DFT results

Compound; Space group; Case; Theory; Remark; Result; experimental value
ZrNbCN; P4/nmm; 2 + 2 superlattice; MACE-MPA-0 (machine-learned potential); -; mean atomic volume 11.8 Å^3/atom; -
TaNb3As2P2; Pmm2; -; PBEsol; -; mean atomic volume 16.3 Å^3/atom; -
TaCrP2; Imm2; -; PBE; -; "volumetric mass density 8.528 g/cm^3; mean NN distance 2.423 angstrom; unit-cell edge length a 3.245 angstrom; lattice parameter b 6.367 angstrom; lattice parameter c 5.559 angstrom; mean separation ⟨d⟩ between chromium and its 6 closest neighbors 2.438 angstrom"; -
SnSiCS; -; 2D sheet, two layers, parallel, Sn over S; HSE03; doubtful: the gap is so narrow that the bands may be crossed or inverted; calculated smallest direct gap 0.382 eV; -
ZrSnSe2S2; P2/m; 2 + 2 superlattice; PBE+D3(BJ); -; calculated bandgap energy 0.00 eV; -
SnPbGe2P2As2; Cm; 1 + 1 superlattice; PBEsol; -; formation energy per atom 0.04 eV atom⁻¹; -
2H-CuScO2; P63/mmc; -; LDA+U; doubtful; hole eff. mass (directional harmonic avg.) 3.908 mₑ; -
Fe2CoNiB4; Pm; 2 + 2 superlattice; SevenNet-0 (machine-learned potential); -; mean atomic volume 7.9 Å^3/atom; -
PdFeCoNi; Pmmm; -; MACE-MPA-0 (machine-learned potential); -; formation energy per atom -0.01 eV atom⁻¹; -
Pt2S2SeTe; Pm; -; PBEsol; -; electronic density of states near the Fermi level (within about 0.4 eV) 0.255 states/eV per atom; -
Tc; Fm-3m; -; PET-OMat-S (machine-learned potential); -; mean atomic volume 14.5 Å^3/atom; Tc (P63/mmc): volume 14.30 Å³/atom (diffraction)
HfSe2; -; 2D sheet, two layers, parallel, Se over Se; PBE+D3(BJ); -; ionization potential 5.46 eV; -